Computed values

| compound | space group | case | functional | calculated electronic band gap [eV] | measured |
|---|---|---|---|---|---|
| (010)-oriented BaS$_{2}$ surface | C2/c | thickness t = 9.6 Å | HSE06@PBE | 2.7 | BaS2 (C2/c): band gap = 2.72 eV (nanostructure, diffuse reflectance) |
| (11$\bar{2}$0)-oriented LuYO$_{3}$ surface | P3m1 | thickness t = 7.3 Å | DFT (r2SCAN) | 3.1 | - |
| (010)-oriented GeSiO$_{4}$ surface | Pc | thickness t = 21.4 Å | HSE06@PBE | 4.7 | - |
| (0001)-oriented hcp Au surface | - | thickness t = 17.0 Å | DFT (LDA) | 0.0 | bulk Au (Fm-3m): band gap = 0 eV (a metal, no gap) |
| (010)-oriented PdPtSi$_{2}$ surface | Pmc2$_{1}$ | thickness t = 18.3 Å | vdW-DF | 0.0 | - |
| In4Te2SeS | Pm | sheet, 2 layers | HSE06@PBE | 1.5 | - |
| (10$\bar{1}$0)-oriented SiGe$_{5}$C$_{6}$ surface | P31m | thickness t = 9.5 Å | hybrid DFT (HSE06) | 0.9 | - |
| rock-salt SrTe | Fm$\bar{3}$m | - | GW (G₀W₀@PBE) | 2.7 | smallest direct gap = 3.6 eV (optical spectroscopy) |
| SnMg$_{2}$GeO$_{6}$ | Cm | - | TPSS | 0.5 | - |
| Co$_{2}$CaGe$_{2}$ | I4/mmm | - | optB86b-vdW | 0.0 | - |
| As$_{2}$CrO$_{6}$ | P$\bar{3}$1m | - | DFT (PBEsol) | 0.0 | - |
| (110)-oriented B1 LiCl surface | - | thickness t = 7.2 Å | hybrid DFT (HSE06) | 6.3 | bulk LiCl (NaCl structure, Fm-3m): band gap = 9.4 eV |
| (10$\bar{1}$0)-oriented hexagonal CdSe surface | - | thickness t = 11.4 Å | DFT (r2SCAN) | 1.5 | bulk CdSe (wurtzite, P63mc): band gap = 1.75 eV (298 K) |
| alpha-quartz GeO$_{2}$ | P3$_{2}$21 | - | GW (G₀W₀@PBEsol) | 6.0 | band gap = 6.6 eV (hexagonal, quartz type) |
| Li$_{3}$PSe$_{2}$S$_{2}$ | Fmm2 | - | hybrid DFT (HSE06) | 3.4 | - |
| Al$_{3}$Cu$_{2}$ | - | thin film exposing the (010) face, slab thickness ca. 9 Å, Miller indices {331} in the underlying cubic lattice, In substitution at the outermost Al positions | optB88-vdW | 0.0 | - |